Simulation summary

tetragonal ZrPbS [P4/nmm], external pressure of 1.5 GPa
functional: PBE
V/N: 22.2 Å³ per atom

trigonal ordered Ga1.5Al0.5NP [P3m1]
functional: PBEsol
V/N: 15.5 Å³ per atom

rhombohedral Ti3HfCP3 [R3m], -3% [0001] uniaxial strain
functional: PBE
V/N: 14.6 Å³ per atom

cubic Mn [Im-3m]
functional: PET-OMat-S (machine-learned potential)
V/N: 11.3 Å³ per atom
experiment: Mn (I-43m): volume 12.21 Å³/atom (298 K, diffraction)

trigonal In5AlP4As2 [P3m1], biaxial ε∥ = -1%, (0001) plane
functional: MACE-MPA-0 (machine-learned potential)
V/N: 26.2 Å³ per atom

orthorhombic ordered Ge0.875Si0.125 [Pmm2], biaxial ε∥ = +3%, (100) plane
functional: PET-MAD-S 1.6 (machine-learned potential)
V/N: 23.6 Å³ per atom

monoclinic Ba2LaNbO6 [C2/m], biaxial ε∥ = +2%, (100) plane
functional: PET-MAD-S 1.6 (machine-learned potential)
V/N: 16.6 Å³ per atom
experiment: unstrained Ba2LaNbO6 (C2/m): volume 15.61 Å³/atom (300 K, diffraction)

TiNbCSi [R3m]
functional: PET-OMat-S (machine-learned potential)
V/N: 13.7 Å³ per atom

trigonal Se, biaxial ε∥ = +1%, (0001) plane
functional: rVV10
V/N: 27.2 Å³ per atom
experiment: unstrained Se (P3221): volume 27.10 Å³/atom (diffraction)

monoclinic TaNbO5 [Pm], biaxial ε∥ = +2%, (010) plane
functional: PBE
V/N: 14.6 Å³ per atom

tetragonal GeSi11 [P-4m2]
functional: PET-OMat-S (machine-learned potential)
V/N: 20.7 Å³ per atom

AlBN2 [R3m], at 10 GPa
functional: PET-OMat-S (machine-learned potential)
V/N: 8.0 Å³ per atom

trigonal TiTaW2 [P-3m1]
functional: LAK
V/N: 17.0 Å³ per atom

tetragonal SrPbTi2O6 [I-42m]
functional: SevenNet-0 (machine-learned potential)
V/N: 12.4 Å³ per atom

MgHfSi2O7 [C2], -2.4% biaxial strain in the (010) plane
functional: r2SCAN+D3(BJ)-ATM
V/N: 11.1 Å³ per atom

PdNiGeSi [Pmc21], +2% biaxial strain in the (001) plane
functional: PET-MAD-S 1.6 (machine-learned potential)
V/N: 14.3 Å³ per atom